First-principles data

compound; symmetry; system; functional; remark; maximum zone-center phonon frequency (no LO-TO splitting) [cm-1]; experiment
β-cristobalite O2Si; I-42d, no. 122; [110], [001] shear strain component = +3%; PBEsol; without LO-TO splitting; 1105; unstrained O2Si (P42/mnm): highest zone-centre phonon 966.2 cm⁻¹ (Raman)
Cd2Mg5Te7; R3m, no. 160; -; r2SCAN; without LO-TO splitting; 282; -
NiV5; Cmmm, no. 65; under 1.5 GPa pressure; r2SCAN; without LO-TO splitting; 310; -
AuBa2Cu; R3m, no. 160; -; PET-OMAD-S (machine-learned potential); without LO-TO splitting; 144; -
HfS2Se2Sn; Imm2, no. 44; -; PBEsol; without LO-TO splitting; 317; -
W2Se3Te; P3m1; +1.5% biaxial strain in the (0001) plane; optB88-vdW; without LO-TO splitting; 282; -
RuTi2Zn; P4/mmm, no. 123; under uniaxial strain of -1% in the [001] direction; r2SCAN; without LO-TO splitting; 316; -
SO2; Aea2; at 1 GPa; r²SCAN+D3(BJ); without LO-TO splitting; 1317; SO2 (Aea2) at ambient pressure: highest zone-centre phonon 1322 cm⁻¹ (infrared absorption)